elpasolite CuNaK2F6 by r2SCAN meta-GGA -> lattice parameter a 8.179 angstrom [experiment: a = 8.203 Å (cubic elpasolite)]
SnPb3S4 (space group Amm2), point defect As_S (next to 3 Pb and 2 Sn), sublattice concentration 1/12 by r2SCAN+rVV10 -> lattice parameter a 8.590 angstrom, b 4.074 angstrom, lattice parameter c 11.72 angstrom, average bond length at the dopant site (5 nearest neighbors) 2.951 angstrom, ΔV_atom/V_atom 1.066 %
Ni9Y2Mg (space group C2/m), point defect La_Y, sublattice concentration 1/6 by DFT (PBEsol) -> lattice parameter a 8.403 angstrom, b 4.852 angstrom, lattice parameter c 8.468 angstrom, average bond length at the dopant site (16 nearest neighbors) 2.987 angstrom, ΔV_atom/V_atom 0.684 %
Ag2GaAlSe4 (space group I-4) by r2SCAN meta-GGA -> lattice parameter a 6.006 angstrom, lattice parameter c 10.97 angstrom
Ru3Pt2 (space group I4/mmm) by r2SCAN meta-GGA -> lattice parameter a 2.706 angstrom, lattice parameter c 19.49 angstrom
MoWC (space group P-3m1) by r2SCAN meta-GGA -> lattice parameter a 3.051 angstrom, lattice parameter c 9.305 angstrom
Ag3PSe4 (space group Pmn21), Si substituting for Se (site 1 of 3), 6.25% Si by r2SCAN meta-GGA -> lattice parameter a 7.817 angstrom, b 7.365 angstrom, lattice parameter c 6.735 angstrom, average nearest-neighbor distance at the doped site 2.320 angstrom, ΔV_atom/V_atom -0.607 %
Mn3Al10 (space group P63/mmc), As substituting for Al (12-fold site), 1 in 20 by DFT (PBEsol) -> lattice parameter a 7.468 angstrom, lattice parameter c 7.628 angstrom, average bond length at the dopant site (12 nearest neighbors) 2.553 angstrom, ΔV_atom/V_atom -0.801 %
HfSnS2Te2 (space group P3m1) by r2SCAN+D3(BJ) -> lattice parameter a 3.824 angstrom, lattice parameter c 25.51 angstrom
Al2Ga5P4Sb3 (space group Cm), point defect Ge_Sb (site 2 of 3), sublattice concentration 1/9 by r2SCAN meta-GGA -> lattice parameter a 6.991 angstrom, b 4.036 angstrom, lattice parameter c 23.54 angstrom, average bond length at the dopant site (4 nearest neighbors) 2.412 angstrom, ΔV_atom/V_atom -1.467 %
Sr3SSe2 (space group P-3m1) by HSE06 hybrid DFT -> lattice parameter a 4.377 angstrom, lattice parameter c 10.73 angstrom, ρ_calc 4.224 g/cm^3, mean nearest-neighbour distance 3.085 angstrom, minimum nearest-neighbour distance 3.051 angstrom
ordered InP0.375As0.625 (space group Cm), point defect Hg_In (site 6 of 6), sublattice concentration 1/16 by r2SCAN meta-GGA -> lattice parameter a 14.83 angstrom, b 8.467 angstrom, lattice parameter c 7.407 angstrom, average bond length at the dopant site (4 nearest neighbors) 2.608 angstrom, ΔV_atom/V_atom -0.195 %
ordered Ta0.875Nb0.125C (space group R-3m) by r2SCAN meta-GGA -> lattice parameter a 3.157 angstrom, lattice parameter c 61.86 angstrom
Hf2SnS5Se, sheet by HSE06 hybrid DFT -> lattice parameter a 3.671 angstrom, b 19.16 angstrom, distance between the outermost atomic planes 3.208 angstrom
ordered Hg0.5Zn0.5S0.5Te0.5 (space group P2) by r2SCAN+D3(BJ) -> lattice parameter a 7.259 angstrom, b 4.209 angstrom, lattice parameter c 9.553 angstrom
SnHf2, film, in (001) orientation,, film thickness ~14 Å by DFT (PBEsol) -> lattice parameter a 3.638 angstrom, mean nearest-neighbour distance 2.995 angstrom, distance between the outermost atomic planes 12.51 angstrom
Ga8RuU2 (space group P4/mmm) by DFT (PBEsol) (remark: not the ground state) -> lattice parameter a 4.249 angstrom, lattice parameter c 10.88 angstrom [experiment: a = 4.293, c = 11.059 Å (diffraction)]
BiCu2AgF8 (space group I-4) by r2SCAN meta-GGA -> lattice parameter a 5.608 angstrom, lattice parameter c 10.28 angstrom
Cu2ZnSnSe4 (space group I-42m) by DFT (PBEsol) -> lattice parameter a 5.671 angstrom, lattice parameter c 11.30 angstrom [experiment: a = 5.681, c = 11.34 Å (stannite, 300 K)]
Y2ScAlN4 (space group I-4) by r2SCAN meta-GGA -> lattice parameter a 5.002 angstrom, lattice parameter c 9.607 angstrom
Li3SbNi2O6 (space group C2/m) by r2SCAN meta-GGA -> lattice parameter a 5.171 angstrom, b 8.954 angstrom, lattice parameter c 5.125 angstrom [experiment: a = 5.183, b = 8.968, c = 5.158 Å (powder, X-ray diffraction, on the paper's own axes)]
Al9CaSr2 (space group R-3m), point defect Ba_Sr, sublattice concentration 1/8 by r2SCAN meta-GGA -> lattice parameter a 5.760 angstrom, lattice parameter c 27.13 angstrom, average bond length at the dopant site (16 nearest neighbors) 3.470 angstrom, ΔV_atom/V_atom 0.668 %
CdHg2ZnS4 (space group R3m) by r2SCAN meta-GGA -> lattice parameter a 4.078 angstrom, lattice parameter c 40.39 angstrom
Al4ZnAg3Sr2 (space group C222), point defect Au_Ag (4-fold site), sublattice concentration 1/9 by r2SCAN meta-GGA -> lattice parameter a 6.281 angstrom, b 6.301 angstrom, lattice parameter c 10.94 angstrom, average bond length at the dopant site (4 nearest neighbors) 2.565 angstrom, ΔV_atom/V_atom -0.279 %
NiRu3Y2 (space group R-3m) by r2SCAN meta-GGA -> lattice parameter a 5.218 angstrom, lattice parameter c 13.00 angstrom, ρ_calc 8.768 g/cm^3, mean nearest-neighbour distance 2.764 angstrom, mean nearest-neighbour (NN) distance of yttrium for a coordination number of 16 3.112 angstrom
chalcopyrite CdGeAs2 (space group I-42d), Ag substituting for Cd, 1 in 10 by r2SCAN meta-GGA -> lattice parameter a 5.978 angstrom, lattice parameter c 11.25 angstrom, average bond length at the dopant site (4 nearest neighbors) 2.565 angstrom, ΔV_atom/V_atom -0.526 %
Al6Ga2Fe, film, in (10-10) orientation,, film thickness ~12 Å, plane indexed on the ordered lattice by DFT (PBEsol) -> lattice parameter a 3.265 angstrom, b 7.001 angstrom, mean nearest-neighbour distance 2.518 angstrom, distance between the outermost atomic planes 10.47 angstrom
Mo5W4 (space group I4/mmm), substitutional vanadium impurity at the W site, 12.5% V-doped by r2SCAN meta-GGA -> lattice parameter a 9.439 angstrom, lattice parameter c 3.152 angstrom, average bond length at the dopant site (8 nearest neighbors) 2.715 angstrom, ΔV_atom/V_atom -0.983 %
ordered HgS0.5Se0.5 (space group I-42d), point defect Bi_Se, sublattice concentration 1/10 by r2SCAN meta-GGA -> lattice parameter a 6.089 angstrom, lattice parameter c 12.12 angstrom, average bond length at the dopant site (4 nearest neighbors) 2.793 angstrom, ΔV_atom/V_atom 1.298 %
In2Sc3YN6 (space group C2) by r2SCAN meta-GGA -> lattice parameter a 5.671 angstrom, b 9.868 angstrom, lattice parameter c 5.625 angstrom
In2Cu2AgNi (space group P3m1), point defect Cd_Ag, sublattice concentration 1/6 by r2SCAN meta-GGA -> lattice parameter a 4.429 angstrom, lattice parameter c 5.446 angstrom, average bond length at the dopant site (14 nearest neighbors) 2.886 angstrom, ΔV_atom/V_atom 0.522 %
CdHg3ZnS5 (space group Cm) by r2SCAN meta-GGA -> lattice parameter a 7.090 angstrom, b 4.094 angstrom, lattice parameter c 17.09 angstrom